DFT results

[DFT-r2SCAN] Hf₂Te₅ (space group P3̄m1, trigonal): density = 7.13 g/cm³, energy above competing phases = 25 meV/atom, cohesive energy = 4.27 eV/atom, states at Fermi level = 0.08 per eV per atom
[r2SCAN+rVV10] ScSiBi₄ (space group P2/c, monoclinic): magnetic moment = 0.00 μB/atom
[DFT-r2SCAN] MgSc₂S₄ (space group C2/m, monoclinic): volume = 20.5 Å³/atom [observed: MgSc2S4 (Fd-3m): volume = 21.43 Å³/atom (diffraction)]
[DFT-r2SCAN] U₃Si (space group P6₃/mmc, hexagonal): largest atomic moment = 0.78 μB, magnetisation = 0.00 T, size of the spin polarisation at Fermi level = 0.00 %, lead of parallel spins over the best other order = -5 meV per magnetic atom
[DFT-r2SCAN] BaMn₃Se₄ (space group P4̄3m, cubic): magnetic moment = 0.00 μB/atom
[DFT-r2SCAN] NbMoSn₂ (space group Cmmm, orthorhombic): density = 7.96 g/cm³, energy above competing phases = 102 meV/atom, cohesive energy = 4.64 eV/atom, states at Fermi level = 0.51 per eV per atom
[r2SCAN+U+rVV10] Fe₂O₂(OH)₂·H₂O (space group P2₁, monoclinic): density = 3.86 g/cm³, energy above competing phases = 32 meV/atom
[DFT-r2SCAN] NbInSn (space group Fdd2, orthorhombic): formation energy = -0.04 eV/atom